Calculated properties

GGA-PBEsol run on tetragonal MnGe3Se3Te [No. 123] (remark: not the ground state; doubtful) finished: density of states within about 0.2 eV of the Fermi level = 0.086 states/eV per atom, spin polarisation near the Fermi level = 3.84 %
r²SCAN run on monoclinic Ti5TlS8 [No. 12], -2.4% biaxial strain parallel to (001) finished: lattice constant a = 17.39 Å, lattice constant b = 3.349 Å, lattice constant c = 9.064 Å, density = 4.545 g/cm³, mean distance to the nearest neighbour = 2.467 Å, shortest distance from S to its first shell of neighbours = 2.378 Å
GGA-PBEsol run on IrPtSi2 [Pmc21] finished: volume = 14.5 Å³ per atom
GGA-PBE run on ScAlP2 [R3m] finished: energy of formation = -0.76 eV per atom
GFN1-xTB (tight binding) run on rock-salt InN [Fm-3m] finished: volume = 14.3 Å³ per atom [lab value: InN (P63mc): volume 15.39 Å³/atom (diffraction)]
PW91 run on orthorhombic HgSrPBr [No. 25] finished: volume = 30.7 Å³ per atom
GGA-PBE run on tetragonal AlW4N5 [No. 87], under 3 GPa pressure (remark: doubtful) finished: density of states within about 0.2 eV of the Fermi level = 0.210 states/eV per atom
CHGNet 0.3.0 (machine-learned potential) run on orthorhombic GeSiO4 [No. 31], +1.5% [001]/[100] shear strain finished: energy relative to the unstrained cell = 0.830 meV/atom, shear stress = 2.011 GPa